First-principles data

Within EAM (force field), AlW3 (Immm) is found to have a volume of 17 Å³/atom.
AgBiO2 (R-3m) (+1.5% biaxial strain in (0001), no Poisson relaxation) was studied in DFT (PBE), where its computed band gap equals 0.9 eV.
O6Si2Zr (C222) (same cell size and shape as GeSi2O6) was studied in PW91, where its computed smallest direct gap equals 4.663 eV.
Within DFT (PBEsol), Fe3NiPt2 (P4/mmm) (same cell size and shape as Fe3Co2Ni) is found to have a magnetic moment of 1.5 μB/atom.
Within DFT (LDA), TiSi (titanium monosilicide) (Cmmm) (-2.4% axial strain along [001] at fixed cross-section) (remark: doubtful) is found to have an energy relative to the unstrained cell of 6.970 meV/atom.
Within rigid-ion Morse (force field), O8Si3Ti (R-3m) (ordered R3m structure with 12% unlike-atom pairs) is found to have an energy relative to the R3m order with 50% unlike pairs of 22.53 meV/atom.
zinc-blende gallium(III) arsenide (biaxially strained by +1.5% in the (001) plane) was studied in DFT (r2SCAN), where its density equals 5.192 g/cm³, its mean distance to the nearest neighbour equals 2.468 Å, its shortest distance from Ga to its first shell of neighbours equals 2.468 Å, its longest distance from Ga to its first shell of neighbours equals 2.468 Å and its strain normal to the (001) plane equals -1.289 %. Experiment gives unstrained GaAs (cubic, F-43m) a density of 5307 kg/m³ (single crystal).
GaSb (gallium antimonide) (Pa-3) (at 2 GPa) was studied in SCAN (remark: doubtful: it includes the strain energy of another functional's geometry), where its enthalpy relative to the R-3m structure equals -279.2 meV/atom.
MgZnO2 (R3m) (+1.6% biaxial strain in the (0001) plane) was studied in rigid-ion Morse (force field), where its volume equals 12 Å³/atom.
bcc potassium metal was studied in PET-MAD-S 1.6 (machine-learned potential), where its bulk modulus equals 3 GPa. As measured, it has a bulk modulus of 3.2 GPa (isothermal).
BaF2 (barium fluoride) (Fm-3m) (same cell size and shape as SrF2) was studied in DFT (PBEsol), where its mean distance to the nearest neighbour equals 2.493 Å and its mean distance from the Ba site to its 8 nearest neighbours equals 2.493 Å.
beta-sodium disulfide was studied in DFT (PBEsol), where its lattice constant a equals 4.461 Å, its lattice constant c equals 10.07 Å, its density equals 2.107 g/cm³ and its mean distance to the nearest neighbour equals 2.515 Å. In the lab, it shows a = 4.494, c = 10.228 Å (X-ray rotation and powder photographs) and a density of 2.05 g/cm³ (β, Li2O2 type).
As2In2Sr (P63/mmc) (-2.4% uniaxial strain parallel to [11-20]) was studied in DFT (r2SCAN), where its volume equals 28 Å³/atom.
CuLa2O6V (P4/mmm) was studied in MS2, where its magnetic moment equals 0.2 μB/atom.
Within DFT (PBE), FeCoNi2 (Pmm2) is found to have a computed band gap of 0.0 eV.
AlBP2 (P-4m2) was studied in DFT (PBE), where its formation energy equals -0.3 eV/atom.
ordered Sn0.125Ge0.875S (Cm) was studied in rVV10, where its formation energy equals -0.5 eV/atom.
Within DFT (PBEsol), WMoP2As2 (Cm) (+2% biaxial strain in the (100) plane, other dimensions held) is found to have a density of states within about 0.2 eV of the Fermi level of 0.201 states/eV per atom, an energy relative to the unstrained cell of 14.84 meV/atom and a mean in-plane stress, positive in tension of 7.439 GPa.
Within MACE-MPA-0 (machine-learned potential), rock-salt HfN (Fm-3m) is found to have a shear modulus (Hill average) of 128.6 GPa, a Young's modulus (Hill average) of 335.0 GPa, an elastic constant C11 of 505.7 GPa, an elastic constant C12 of 172.2 GPa, an elastic constant C44 of 107.9 GPa and a Poisson's ratio (Hill average) of 0.303. In experiments on it, the shear modulus is 202 GPa (cubic), the Young's modulus is 420 GPa (ceramic, 298 K, stoichiometric, porosity unknown), the C11 is 679 GPa (295 K, neutron scattering), the C12 is 119 GPa (295 K, neutron scattering), the C44 is 150 GPa (rock salt) and the Poisson's ratio is 0.25 (cubic).
Within DFT (PBE), a sheet of ordered TiS0.5Se1.5 is found to have an electron affinity of 5.6 eV.
Within PET-OMAD-S (machine-learned potential), La2Sb (I4/mmm) (biaxially strained by +0.8% in the (001) plane) is found to have an energy relative to the unstrained cell of 0.932 meV/atom and a mean in-plane stress, positive in tension of 0.589 GPa.
Within DFT (PBEsol), CuFePt2 (P4/mmm) (remark: not the ground state) is found to have a density of states within about 0.2 eV of the Fermi level of 0.763 states/eV per atom, a mean Fermi velocity of 3.595 10⁵ m/s, a spin polarisation near the Fermi level of -59.58 %, a largest spin moment on one atom of 3.136 μB, a Drude plasma energy (mean over directions) of 6.014 eV and a Drude plasma energy (in the basal plane) of 5.921 eV.
SnSSe (R3m) was studied in PET-OMAD-S (machine-learned potential) (remark: doubtful: it includes the strain energy of another functional's geometry), where its formation energy equals -0.2 eV/atom.
CdGeO6Ti2 (R3) was studied in SevenNet-l3i5 (machine-learned potential), where its formation energy equals -2.2 eV/atom.